Computed values

Q: What does MACE-MPA-0 (machine-learned potential) give for a neutral missing La atom in LaFe2 (Fd-3m) (24-atom simulation cell, Fe-rich chemical potentials)?
A: The formation energy is 1.48 eV.

Q: What does MACE-MPA-0 (machine-learned potential) give for a neutral missing Ag atom (next to 5 Ag, 5 Al and 2 Y) in YAg7Al5 (C2) (26-atom cell, chemical potentials of the pure elements)?
A: The formation energy is 0.87 eV.

Q: What does DFT-HSE06 give for a neutral Te vacancy (site 1 of 3) in Zn4STe3 (P1) (32-atom cell)?
A: The theoretical widest gap near the Fermi level is 1.759 eV and the theoretical gap between filled and empty levels is 1.759 eV.

Task: estimate the r2SCAN+rVV10+SOC result for LaFAt2 (R3m).
Answer: hole mass (harmonic mean over directions) 0.423 m_e

Task: estimate the DFT-r2SCAN result for ordered Hf0.6Ti0.4Se1.6Te0.4 (Cm) (remark: doubtful: it includes the strain energy of another functional's geometry).
Answer: formation energy -1.32 eV/atom

As measured, undoped ZnSnAs2 (I-42d) has a band gap of 0.59 eV (single crystal).
Task: estimate the DFT-HSE06 result for an Ag-for-Zn substitution in chalcopyrite zinc tin arsenide (I-42d) (1 out of 8).
Answer: theoretical widest gap near the Fermi level 0.435 eV and theoretical gap between filled and empty levels 0.000 eV

Task: estimate the mBEEF result for a PrMn2Ge2(100) slab (I4/mmm) (3.9 Å slab).
Answer: magnetic moment 1.95 μB/atom

Task: estimate the revTPSS result for ordered K1.5Na0.5AuBi (Pm).
Answer: theoretical widest gap near the Fermi level 0.688 eV and theoretical gap between filled and empty levels 0.688 eV

Task: estimate the HSE06+D3(BJ) result for a nanosheet of BaV2F12 (P1) (2 monolayers).
Answer: electron affinity 6.60 eV

Q: What does rMS-RPBEl give for ordered Cd0.25Hg0.25Zn0.5S (I-4)?
A: The volume is 23.0 Å³/atom.

Q: What does SCAN give for a nanosheet of Ca2MnBr6 (C2/m) (2 monolayers)?
A: The electron effective mass is 1.49 m_e.

Q: What does optPBE-vdW give for a Ba2MgF6(100) slab (I4/mmm) (4.0 Å slab) (remark: doubtful: it includes the strain energy of another functional's geometry)?
A: The surface energy is 0.53 J/m2.

Task: estimate the DFT-r2SCAN result for a Mg-for-Na substitution in sodium gallate (I-42d) (1 out of 8).
Answer: substitution energy 0.53 eV

Q: What does DFT-r2SCAN give for Ru substituting for Si in B20 NiSi (P213) (1 in 16)?
A: The substitution energy is -1.32 eV.

Q: What does DFT (LDA) give for CrAsTe (P213) (remark: doubtful: it includes the strain energy of another functional's geometry)?
A: The formation energy is -0.07 eV/atom.

Task: estimate the DFT-PBEsol result for a neutral missing Sn atom in strontium orthostannate (Pbam) (28-atom simulation cell).
Answer: net spin moment of the cell 4 μB and largest spin moment on one atom 0.648 μB